Task: estimate the GGA-PBE result for orthorhombic SnGe2SiO8 (space group Cmm2).
Answer: formation energy from the elements -1.80 eV per atom

Task: estimate the GGA-PBEsol result for orthorhombic W3Mo3B2P2 (space group Amm2) (+1% biaxial strain in the (001) plane).
Answer: volume per atom 12.8 Å³/atom

Q: What does PBE+U give for monoclinic YVF7 (space group P2_1/m)?
A: The maximum local spin moment is 0.990 μ_B.

Q: What does HSEsol give for a sheet of SnSSe (on the lattice of WSSe) (remark: doubtful: this k-mesh is coarse for a metal)?
A: The electron work function is 5.73 eV.

Q: What does HSE06@PBE give for trigonal BiSbCl3I3 (space group P3)?
A: The calculated minimum direct band gap is 2.877 eV.

Task: estimate the r²SCAN result for ScTe (space group P63/mmc) (+2% uniaxial strain along [0001]).
Answer: total energy per atom referenced to zero strain 1.709 meV atom⁻¹ and uniaxial normal stress (compression negative) 1.130 GPa

Task: estimate the r2SCAN+SOC result for B1 scandium monosulphide.
Answer: volume per atom 17.7 Å³/atom
Experiment gives it a volume of 17.23 Å³/atom (diffraction).

Task: estimate the GGA-PBE result for alpha-lithium aluminium oxide (space group R-3m) (+1.6% uniaxial strain along [1-100]).
Answer: average transverse strain -0.255 %